When Na3InCl6 (R3) (at 3 GPa) is calculated with r²SCAN, the volume is 23 Å^3/atom. We ran r²SCAN on Nb6C5As (P-31m) and found that its volume is 12 Å^3/atom. We ran PET-MAD-S 1.6 (machine-learned potential) on Ba2NiPtRu2Ge4 (P-4m2) (+2.25% isotropic strain within the (001) plane) and found that its volume is 22 Å^3/atom. We ran MACE-MPA-0+D3(BJ) (machine-learned potential) on TlSeS (P21/c) (at a pressure of 3 GPa) and found that its volume is 25 Å^3/atom. We ran r²SCAN on inverse Heusler Fe2CoGe and found that its volume is 12 Å^3/atom. We ran GGA-PBEsol on ZnInF6 (R-3) and found that its volume is 14 Å^3/atom. We ran GGA-PBEsol on CuIn6Sb2 (P-62c) and found that its volume is 25 Å^3/atom. We ran r²SCAN on CaPd6Bi (Amm2) and found that its volume is 17 Å^3/atom. When CdZnO2 (P3m1) (-1% uniaxial strain along [1-100]) is calculated with PBEsol+D3, the volume is 14 Å^3/atom. When TaNbSn2Se6Te2 (P3m1) is calculated with rVV10, the volume is 26 Å^3/atom. When NbVRu3Si2 (R3m) is calculated with GGA-PBEsol, the volume is 14 Å^3/atom. Measurements on PdSe (P42/mbc) find a volume of 19.50 Å³/atom (153 K, diffraction). When PdSe (R-3m) is calculated with vdW-DF2, the volume is 23 Å^3/atom.